Formula	Space group	Method	Average volume per atom [Å3/atom]	lab value
ordered Ge$_{0.4}$Si$_{0.6}$C	Imm2, no. 44	DFT-LDA	11.8	-
SnMoS4	Cm	rVV10	20.8	-
Cu$_4$Zn$_2$SnPbS$_8$	Pm, no. 6	r2SCAN meta-GGA	20.2	-
Bi$_2$TeSe$_2$	Cm, no. 8	optB86b-vdW	31.2	Bi2TeSe2 (R-3m): volume = 29.43 Å³/atom (diffraction)
Zr$_2$NbAu	P4/mmm, no. 123	MACE-MPA-0 (machine-learned potential)	20.3	-
BeZn3S2Se2	R3m	DFT (PBEsol)	19.4	-
BeCd3Te2Se2	Cmm2	PET-MAD-S 1.6 (machine-learned potential)	28.4	-
Pt2In3	C2/m	HSE06 hybrid DFT	20.1	-
Fe5B2Ga	I4/mcm	MACE-MPA-0 (machine-learned potential)	10.1	-
Ni2InSn3	Pn-3m	DFT (PBEsol)	19.5	-
Pd$_{20}$AgAu$_3$	I4/mmm, no. 139	r2SCAN meta-GGA	15.3	-
rock-salt MgSe	Fm$\bar{3}$m, no. 225	MACE-MPA-0 (machine-learned potential)	20.8	-